HSE06 with spin-orbit coupling gives Ag2KS3Sb in #2 (with r2SCAN cell and atomic positions) a calculated Eg (direct) of 2.59 eV. rVV10 predicts that MnPSe3 in R-3 (remark: in its own antiferromagnetic order) has a magnetic moment of 0.00 Bohr magnetons per atom. RPBE gives AuCl3 in #14 (remark: it relaxed far from the starting structure) an enthalpy of formation of -0.33 eV per atom. When it is measured, the formation enthalpy is -118 kJ/mol (monoclinic, 298.15 K). vdW-DF-cx gives CaGeO3 perovskite in Pnma an atomic volume of 10.4 Å3/atom. As measured, CaGeO3 (Pnma) has a volume of 10.32 Å³/atom (diffraction).